Crystal	Space group	Case	Functional	Remark	Result	expt.
Bi$_2$STeCl$_2$	No. 156	Sb on the Te site (Sb$_{\mathrm{Te}}$), 25% Sb	r²SCAN0	doubtful	calculated max. energy gap near E$_F$ 1.256 eV; cell spin magnetic moment 0.000 Bohr magnetons; largest atomic spin magnetic moment 0.000 Bohr magnetons	-
BeZnI$_4$	No. 23	In on the Zn site (In$_{\mathrm{Zn}}$), 1 in 8	DD-RSH-CAM	-	calculated max. energy gap near E$_F$ 2.062 eV; calculated HOMO-LUMO gap 1.916 eV; cell spin magnetic moment 1 Bohr magnetons; largest atomic spin magnetic moment 0.317 Bohr magnetons	-
tetragonal PbTiO$_3$	No. 99	vanadium on the Ti site, 25% V	B1WC	doubtful: it relaxed to a cell whose proportions differ from the given one's by over 8%	calculated max. energy gap near E$_F$ 2.522 eV; calculated HOMO-LUMO gap 2.522 eV; cell spin magnetic moment 1 Bohr magnetons; largest atomic spin magnetic moment 0.956 Bohr magnetons	-
epsilon-InSe	No. 187	Pt on the Se site (Pt$_{\mathrm{Se}}$) (site 1 of 2), 1 in 16	rVV10	-	calculated max. energy gap near E$_F$ 0.532 eV; calculated HOMO-LUMO gap 0.532 eV	undoped InSe (P-6m2): band gap = 1.31 eV (4 K, near-band-edge photoluminescence peak)